DFT results

| crystal | space group | case | observed | functional | remark | result |
|---|---|---|---|---|---|---|
| NaIO₂F₂ | Cmcm, #63 | - | formation enthalpy = -1.466 eV/atom (298 K, solution calorimetry) | PBEsol | - | formation energy per atom -1.5 eV atom⁻¹ |
| calcium lead tin oxide CaPbSn₂O₆ | P4/mmm, #123 | at 5 GPa | - | r2SCAN | - | calculated bandgap 2.8 eV |
| PbAs₂S₂Te₂ | R3̄m, #166 | - | - | LDA (VWN) | - | direction-averaged hole mass mh (harmonic mean) 0.214 m₀ |
| SnSb₂S₂Te₂ | - | nanosheet, +4% biaxial strain in its plane | - | PBE | doubtful | IP 5.3 eV |